{"compound": "ZrNiGe", "space_group": "Pnma", "system": "+1% uniaxial strain along [010]", "method": "PBEsol", "atomic volume [Å3/atom]": 15.3}
{"compound": "CaSiCl6", "space_group": "Fm-3m", "method": "PBEsol", "atomic volume [Å3/atom]": 29.5}
{"compound": "Cr2MoVC2", "space_group": "Pm", "method": "SevenNet-l3i5 (machine-learned potential)", "atomic volume [Å3/atom]": 10.9}
{"compound": "1T-PtSe2", "space_group": "P-3m1", "system": "+0.75% biaxial strain in the (0001) plane", "method": "r2SCAN+D3(BJ)", "atomic volume [Å3/atom]": 20.8, "observed": "unstrained PtSe2 (P-3m1): volume 20.18 Å³/atom (diffraction)"}
{"compound": "Sn5MgO6", "space_group": "P4mm", "system": "3 GPa", "method": "PET-MAD-S 1.6+D3(BJ) (machine-learned potential)", "atomic volume [Å3/atom]": 16.0}
{"compound": "RbNa2Au3BiP", "space_group": "R3m", "method": "LDA", "atomic volume [Å3/atom]": 23.8}
{"compound": "HfN", "space_group": "F-43m", "method": "r2SCAN", "atomic volume [Å3/atom]": 14.6, "observed": "HfN (Fm-3m): volume 11.53 Å³/atom (diffraction)"}
{"compound": "HgCdSSe", "space_group": "Ima2", "system": "under biaxial strain of +3% in the (001) plane", "method": "PET-OMAD-S (machine-learned potential)", "atomic volume [Å3/atom]": 27.0}
{"compound": "LuGa2Al4P7", "space_group": "Imm2", "method": "PBEsol", "atomic volume [Å3/atom]": 21.4}
{"compound": "C4H5IN2O", "space_group": "P-1", "method": "r2SCAN+D3(BJ)", "atomic volume [Å3/atom]": 11.8, "observed": "volume 12.42 Å³/atom (296 K, diffraction)"}
{"compound": "Pt4NbSe8Te2", "space_group": "P3m1", "system": "under biaxial strain of +2.4% in the (0001) plane", "method": "rVV10", "atomic volume [Å3/atom]": 23.5}
{"compound": "RuLiSi2O6", "space_group": "R3", "method": "CHGNet 0.3.0 (machine-learned potential)", "atomic volume [Å3/atom]": 8.7}
{"compound": "Li2Co2TeO6", "space_group": "C2/m", "method": "PBE+U", "atomic volume [Å3/atom]": 10.9}
{"compound": "Cs2CAs2", "space_group": "I4/mmm", "method": "PBEsol", "remark": "doubtful", "atomic volume [Å3/atom]": 51.8}
{"compound": "CoRu6Mo", "space_group": "Cmm2", "system": "[010] axis strained uniaxially by +0.8%", "method": "PBEsol", "atomic volume [Å3/atom]": 13.2}
{"compound": "Pd2BaSb2", "space_group": "I4/mmm", "system": "[100] axis strained uniaxially by +3.6%", "method": "PET-MAD-S 1.6 (machine-learned potential)", "atomic volume [Å3/atom]": 25.3}